Calculated properties

Calculations on CoPt₂NiSi₄ in Pm with MACE-MPA-0 (machine-learned potential) yield a volume of 13.6 Å³ per atom.

Calculations on filled skutterudite LaFe₄As₁₂ with optB86b-vdW yield a net magnetization of 0.05 μB/atom. As measured, it has a saturation moment per atom of 0.00353 μB (filled skutterudite).

Calculations on Ge₃N₄ in I4̄3d with PBEsol (remark: without LO-TO splitting) yield a maximum zone-center phonon frequency (no LO-TO splitting) of 834 cm^-1. When Ge3N4 (Fd-3m) is measured, the highest zone-centre phonon is 854 cm⁻¹ (polycrystal, Raman).

With PBE, we obtain for LaBiAl₂O₆ in I4̄2m an electron band mass of 0.31 m_e.

With LDA, we obtain for rocksalt HfN in Fm3̄m (P = 10 GPa) a volume of 10.8 Å³ per atom. In the lab, HfN (Fm-3m) at ambient pressure shows a volume of 11.53 Å³/atom (diffraction).

Calculations on PbZrO₃ in Amm2 (biaxially strained by -3% in the (100) plane) with PBE yield a volume of 14.4 Å³ per atom. In the lab, unstrained PbZrO3 (Amm2) shows a volume of 14.36 Å³/atom (diffraction).

Calculations on ordered PtGe₀.₅Si₀.₅ in Pmc2₁ (uniaxial strain ε = -1.2% along [001]) with PBEsol yield a longest center-to-vertex distance in the Ge coordination polyhedron of 2.938 Å and an average lateral strain of 0.413 %.

Calculations on tetragonal HfO₂ with WC yield a G_H of 67.08 GPa, an E_VRH of 181.5 GPa, a C11 of 402.4 GPa, a C12 of 244.0 GPa and a C13 of 73.13 GPa. In experiments on HfO2 (P21/c), the shear modulus is 109.2 GPa (powder, sonic resonance at room temperature). In experiments on HfO2 (phase not stated), the Young's modulus is 220 GPa.

Calculations on AlInO₃ in R3c (P = 15 GPa) with LDA yield a hole effective mass (harmonic mean over directions) of 2.841 m_e.

Calculations on Hf₃MoSi₄ in Pm with PBE yield a ΔH_f of -0.63 eV/atom.

Calculations on BiSb in R3m (uniaxial strain ε = +3% along [0001]) with LDA yield an energy relative to the unstrained structure of 2.971 meV/atom and a uniaxial normal stress (compression negative) of 1.069 GPa.

Calculations on wurtzite InN with LAK yield a min. optical phonon freq. at Γ (imag. as negative) of 127.6 cm^-1.

Calculations on W₂Mo₂SeTe₇ in Pm (+6.75% shear, axes [010] and [001]) with rVV10 yield a mean density of states in a window of roughly ±0.4 eV centred on E_F of 0.322 states/eV per atom, an energy relative to the unstrained structure of 6.849 meV/atom and a τ of 1.031 GPa.

With HSE06, we obtain for SnC₃O₈ in C2 a calculated bandgap energy of 4.80 eV.

With PBEsol, we obtain for CdHgZnS₃ in Imm2 a S-wave velocity of the polycrystalline material of 1.904 km/s and a Θ_D (elastic) of 224.2 K.

Calculations on LaTaO₄ in P4̄m2 (cell parameters taken from LuTaO₄) with LAK yield an electron band mass of 0.80 m_e.

Calculations on Bi3GaO6 in R3 with PBE yield a ΔH_f of -1.28 eV/atom.

Calculations on an ultrathin sheet of Cr₂F₃Cl₃ (uniaxial ΔL/L_0 = +1.6% along the in-plane direction orthogonal to a shortest lattice vector) with PBEsol yield a net magnetization of 0.75 μB/atom.

Calculations on TiS₂ in P6₃mc (cell parameters taken from SnS₂) with PBE+D3(BJ) (remark: doubtful: the gap is so narrow that the bands may be inverted) yield a hole effective mass (harmonic mean over directions) of 0.730 m_e.

With HSE06, we obtain for InGaN2 in P-4m2 a calculated minimum direct band gap of 1.235 eV. When In0.5Ga0.5N (alloy, wurtzite, P63mc) is measured, the band gap is 1.75 eV (film, 295 K, optical absorption).

With MACE-MPA-0 (machine-learned potential), we obtain for Sc2GaAlN4 in P3m1 a G_H of 58.18 GPa, an E_VRH of 155.0 GPa, a C11 of 245.6 GPa, a C12 of 110.3 GPa, a C13 of 115.3 GPa and a C33 of 211.0 GPa.

Calculations on TiSn₃S₄Te₄ in R3m (ε_biax = -2.4% in the (0001) plane, all other strains zero) with PBEsol yield a mean density of states in a window of roughly ±0.4 eV centred on E_F of 0.433 states/eV per atom, an energy relative to the unstrained structure of 5.997 meV/atom and a mean biaxial stress (tension positive) of -1.286 GPa.

Calculations on NbW2C2N in P3m1 (+1% biaxial strain in the (0001) plane) with LDA yield a strain perpendicular to the (0001) plane of -0.379 %.

Calculations on MgTiO3 in P4mm with r2SCAN yield a lattice constant a of 3.692 Å, a unit-cell parameter c of 4.549 Å, a ρ of 3.219 g/cc and a ⟨d_NN⟩ of 1.874 Å. As measured, MgTiO3 (geikielite, ilmenite type, R-3) has a density of 3.896 g/cm³ (299 K, X-ray diffraction).

Calculations on Pb₂ZrTiO₆ in R3m (uniaxial strain ε = -2% along [0001]) with PBEsol yield an electron band mass of 1.17 m_e.

Calculations on Pb₃Zr₂O₇ in I4/mmm with HSE03 yield a calculated minimum direct band gap of 2.865 eV.

Calculations on Si₂As₂O in Cmc2₁ with r2SCAN (remark: doubtful: it includes the strain energy of another functional's geometry) yield a ΔH_f of -0.73 eV/atom.

With PBEsol, we obtain for ordered Sn₀.₁Si₀.₄Ge₀.₅ in R3m a ΔH_f of 0.06 eV/atom.

Calculations on Tl₂BiAsSnS₆ in P3 with PBE0@PBE yield a calculated minimum direct band gap of 2.147 eV.

Calculations on MgGeO₃ ilmenite with PBEsol yield a volume of 9.8 Å³ per atom. When MgGeO3 (R-3) is measured, the volume is 9.67 Å³/atom (diffraction).

With PBE, we obtain for LuPdGe in P63mc a mean density of states in a window of roughly ±0.2 eV centred on E_F of 0.688 states/eV per atom.

With GFN1-xTB (tight binding), we obtain for Ge5Si9 in R3m (+0.5% biaxial strain in the (10-10) plane) (remark: doubtful: the gap is so narrow that the bands may be inverted) an electron band mass of 0.34 m_e.